Within r2SCAN, orthorhombic thorium iron gallium carbide ThFe2GaC (Cmcm, No. 63) is found to have a calculated VBM–CBM gap of 0.0 eV. Li9Ca2AlNF13 (I4/mmm) was studied in HSE06, where its calculated VBM–CBM gap equals 3.8 eV. Within HSE06, tetragonal LuMnAsTe (P4/nmm, No. 129) is found to have a calculated VBM–CBM gap of 0.0 eV. trigonal Zn3SeS2 (P31, No. 144) was studied in HSE06, where its calculated VBM–CBM gap equals 3.0 eV. tetragonal Be2SiSe4 (I-4, No. 82) was studied in HSE06, where its calculated VBM–CBM gap equals 2.8 eV. orthorhombic nickel iridium oxide NiIr2O5 (Pnnm, No. 58) was studied in r2SCAN+U, where its calculated VBM–CBM gap equals 0.0 eV. Within r2SCAN, trigonal magnesium indium carbide Mg2InC (P3m1, No. 156) is found to have a calculated VBM–CBM gap of 0.0 eV. Within HSE06, triclinic vanadium technetium oxide V5Tc5O24 (P1, No. 1) is found to have a calculated VBM–CBM gap of 1.1 eV. hexagonal magnesium vanadium molybdenum nitride MgVMo3N6 (P-6c2, No. 188) was studied in r2SCAN, where its calculated VBM–CBM gap equals 0.0 eV. Within r2SCAN+rVV10, orthorhombic tin niobium telluride Sn3NbTe5 (Amm2, No. 38) is found to have a calculated VBM–CBM gap of 0.0 eV. monazite-type PbCrO4 was studied in HSE06, where its calculated VBM–CBM gap equals 2.8 eV. When it is measured, the band gap is 2.3 eV (monazite, monoclinic P21/n, optical absorption). Within r2SCAN, monoclinic hafnium silicide Hf7Si (P21/m, No. 11) is found to have a calculated VBM–CBM gap of 0.0 eV. CdGeN2 (P41212) was studied in HSE06, where its calculated VBM–CBM gap equals 2.2 eV. Within r2SCAN, LiBO2 (Cc) is found to have a calculated VBM–CBM gap of 8.9 eV. Experimentally, LiBO2 (P21/c) has an optical gap of 7.56 eV (vacuum-UV transmission cutoff). Within r2SCAN, cubic radium barium germanide RaBaGe (F-43m, No. 216) is found to have a calculated VBM–CBM gap of 0.1 eV. Within r2SCAN+rVV10, orthorhombic Rb3SeS2 (Immm, No. 71) is found to have a calculated VBM–CBM gap of 1.5 eV. Within HSE06, chalcopyrite CuAlS2 (I-42d, No. 122) is found to have a calculated VBM–CBM gap of 3.1 eV. Experimentally, CuAlS2 (I-42d) has a band gap of 3.49 eV (chalcopyrite). Within HSE06, orthorhombic iron oxide Fe2O3 (Cmc21, No. 36) is found to have a calculated VBM–CBM gap of 4.2 eV. Experimentally, Fe2O3 (α) has a band gap of 2.1 eV (approximate, n-type). Within r2SCAN+rVV10, monoclinic BiMnO2F (Cc, No. 9) is found to have a calculated VBM–CBM gap of 1.6 eV. Within r2SCAN, Mn3CoNiB5 (Cmcm) is found to have a calculated VBM–CBM gap of 0.0 eV. Within HSE06, monoclinic Mg2P2O6·10H2O (Cm, No. 8) is found to have a calculated VBM–CBM gap of 6.0 eV. Within HSE06, monoclinic Ba2MnAuTe2F3 (C2/m, No. 12) is found to have a calculated VBM–CBM gap of 1.9 eV. MoMnCo2 (Fm-3m) was studied in r2SCAN, where its calculated VBM–CBM gap equals 0.0 eV. ZnFe2S4 (Pmn21) was studied in HSE06, where its calculated VBM–CBM gap equals 2.3 eV. trigonal zinc scandium niobium nitride ZnScNb2N5 (P3m1, No. 156) (spin-unpolarized) was studied in r2SCAN, where its calculated VBM–CBM gap equals 0.0 eV. monoclinic gold scandium telluride AuScTe3 (C2/m, No. 12) (spin-unpolarized) was studied in r2SCAN+rVV10, where its calculated VBM–CBM gap equals 0.0 eV. Within HSE06 with spin-orbit coupling, stannite-type Cu2CdSnSe4 is found to have a calculated VBM–CBM gap of 0.5 eV. When it is measured, the band gap is 0.9 eV (stannite, 298 K). monoclinic FeGeO3(OH) (Cc, No. 9) was studied in HSE06, where its calculated VBM–CBM gap equals 3.5 eV. HfCrSn2 (Cmmm) was studied in r2SCAN, where its calculated VBM–CBM gap equals 0.0 eV. Within HSE06, monoclinic BaBiO3 (C2/m, No. 12) is found to have a calculated VBM–CBM gap of 0.7 eV. Within r2SCAN, cubic TeO3 (Im-3, No. 204) is found to have a calculated VBM–CBM gap of 1.8 eV. Experiment gives TeO3 (R-3c) an optical gap of 3.1 eV (at an unstated temperature, by diffuse reflectance). CaScCH (P63mc) was studied in r2SCAN, where its calculated VBM–CBM gap equals 1.3 eV.